DFT results

At the rev-vdW-DF2 level, spinel CdIn2S4 shows a formation enthalpy of -0.65 eV/atom.
At the B3LYP level, GdVO4 (space group I41/amd) shows a calculated band gap of 4.82 eV.
According to HSE, IrS2 (space group Pnma) has a V/N of 16.5 Å³ per atom. In experiments on it, the volume is 16.54 Å³/atom (diffraction).
At the r2SCANh level, Mo5Ge3 (space group P6_3/mcm, No. 193) shows a lattice parameter a of 7.407 Å and a lattice constant c of 5.088 Å.
At the r2SCANh level, rutile SnO2 (space group P4_2/mnm, No. 136) shows an ε_s of 10.7. In experiments on SnO2 (P42/mnm), the static permittivity is 14 (cassiterite, natural mineral grains).
According to r²SCAN, anosovite-type Ta3N5 has a V/N of 12.8 Å³ per atom. Experimentally, Ta3N5 (Cmcm) has a volume of 12.82 Å³/atom (diffraction).
According to PBE0, Cs2MgSn3Se8 (space group P2_12_12_1, No. 19) has a lattice parameter a of 8.002 Å, a lattice constant b of 13.734 Å and a lattice constant c of 18.750 Å. When it is measured, a = 7.905, b = 12.766, c = 18.474 Å (293 K, diffraction, on the paper's own axes).
At the HISS level, orthorhombic LiGaS2 (r2SCAN-optimized structure) shows a calculated band gap of 4.80 eV. When LiGaS2 (Pna21) is measured, the band gap is 4.15 eV.
According to r2SCAN+rVV10, monoclinic ZrO2 has a cohesive energy of 7.69 eV/atom. Experiment gives it a cohesive energy of 7.59 eV per atom (atomization enthalpy at 298 K, from measured heats, thermochemical cycle).
According to rev-vdW-DF2, KIn(TeO3)2 (space group Pnma, No. 62) has a formation enthalpy of -1.45 eV/atom.
At the B3LYP level, CsSbSe2 (space group P2_1/c, No. 14) shows a calculated direct gap E_g^dir of 2.40 eV.
At the CAM-B3LYP level, NbBr5 (space group P-1) (on the r2SCAN+rVV10 structure) shows a calculated direct gap E_g^dir of 5.25 eV.
At the RPBE level, Ru2Ge3 (space group P-4c2) shows a V/N of 15.9 Å³ per atom. In the lab, Ru2Ge3 (P-4c2) shows a volume of 14.76 Å³/atom (diffraction).
At the HSE level, ZnIn2Te4 (space group I-4) (on the r2SCAN+rVV10 structure) shows a calculated direct gap E_g^dir of 1.73 eV. In the lab, it shows a smallest direct gap of 1.87 eV (reflectivity).
According to G0W0 from HSE06, K4Nb6O17 (space group Pna2_1, No. 33) (r2SCAN-optimized structure) has a calculated direct gap E_g^dir of 5.11 eV. As measured, it has a band gap of 3.3 eV (layered photocatalyst).
At the r²SCAN level, A15 Nb3Al (space group Pm-3n, No. 223) shows a magnetization M of 0.00 μB per atom.